Simulation summary

GGA-PBEsol gives epsilon-TiH2 (under 6 GPa) a volume of 6.7 Å^3/atom. In the lab, TiH2 (I4/mmm) at ambient pressure shows a volume of 7.25 Å³/atom (diffraction).
GGA-PBEsol gives Hf2Ge in I4/mcm, no. 140 an electrical resistivity at 300 K of 22.6 μΩ-cm. Experiment gives it a resistivity of 40 μΩ cm (polycrystal, 293 K, four-probe).
GLLB-SC gives SnGaSrH in P3m1, no. 156 (uniaxial [0001] strain of +3%) a calculated minimum direct band gap of 0.883 eV.
PET-OMAD-S (machine-learned potential) gives rock salt LiCl in Fm-3m, no. 225 an isotropic shear modulus μ (Hill approximation) of 23.36 GPa, an E_VRH of 57.04 GPa, a C11 of 62.23 GPa, a C12 of 19.94 GPa, a C44 of 24.97 GPa and a polycrystalline Poisson's ratio ν (Hill average) of 0.221. Experiment gives it a shear modulus of 19.26 GPa (rock salt, 295 K, Hill average of measured single-crystal constants, ultrasonic pulse), a Young's modulus of 47.97 GPa (NaCl structure, polycrystal, 298 K, Voigt-Reuss-Hill average of single-crystal constants, from single-crystal elastic constants), a C11 of 49.4 GPa (rock-salt, single crystal, 298 K), a C12 of 23.1 GPa (single crystal, 300 K), a C44 of 24.9 GPa (rock salt, single crystal) and a Poisson's ratio of 0.244 (single crystal, 300 K).
GGA-PBEsol gives rock salt HfN in Fm-3m, no. 225 a density of states N(E) averaged over approximately E_F ± 0.2 eV of 0.298 states/eV per atom, an average band velocity magnitude at E_F of 11.06 10⁵ m/s, an isotropic shear modulus μ (Hill approximation) of 172.6 GPa, an E_VRH of 433.0 GPa, a C11 of 656.1 GPa and a C12 of 112.3 GPa. Experiment gives it a shear modulus of 174 GPa (rock salt), a Young's modulus of 420 GPa (ceramic, 298 K, 5% porosity), a C11 of 679 GPa (rock salt) and a C12 of 119 GPa (295 K, neutron scattering).
GGA-PBEsol gives NbHf2CN2 in P3m1, no. 156 a bulk elastic modulus of 282 GPa.
GGA-PBE gives PdCs2C2 in P-3m1, no. 164 a volume of 30.2 Å^3/atom. In experiments on it, the volume is 29.02 Å³/atom (diffraction).
GGA-PBEsol predicts that ZnO in F-43m, no. 216 (uniaxial [001] strain of -1%) has a volume of 11.8 Å^3/atom. As measured, unstrained ZnO (P63mc) has a volume of 11.90 Å³/atom (293 K, diffraction).
GGA-PBE predicts that NbTaC2 in P-6m2, no. 187 has a density of states N(E) averaged over approximately E_F ± 0.2 eV of 0.801 states/eV per atom and an average band velocity magnitude at E_F of 3.580 10⁵ m/s.
GGA-PBEsol predicts that bcc Sr has a volume of 51.0 Å^3/atom. When Sr (Fm-3m) is measured, the volume is 56.32 Å³/atom (diffraction).
GGA-PBEsol predicts that In2IrLi in Fm-3m, no. 225 has a unit-cell parameter a of 6.446 Å, a mass per unit volume of 10.63 g/cm³ and an average distance from each atom to its closest neighbor of 2.791 Å. In the lab, it shows a = 6.464 Å (diffraction).
r²SCAN gives AlAg in P3m1, no. 156 a resistivity–mean free path product in the basal plane of 11.81 10⁻¹⁶ Ω m² and a ρλ figure of merit for c-axis transport of 13.80 10⁻¹⁶ Ω m².
LDA predicts that CrV3 in Fm-3m, no. 225 (remark: doubtful) has an enthalpy of mixing ΔH_mix with respect to pure Im-3m vanadium and Im-3m chromium of -32.19 meV per atom.
GGA-PBEsol predicts that HgLiN in F-43m, no. 216 has a calculated E_g of 0.00 eV.
WC+SOC gives B2 RuAl in Pm-3m (at 3 GPa) a density of states N(E) averaged over approximately E_F ± 0.2 eV of 0.749 states/eV per atom and an average band velocity magnitude at E_F of 5.717 10⁵ m/s.
GGA-PBEsol predicts that Ga2AlP3 in I-4m2 (on the lattice of In2AlP3) has a harmonic mean of the directional hole effective masses of 0.170 m_0.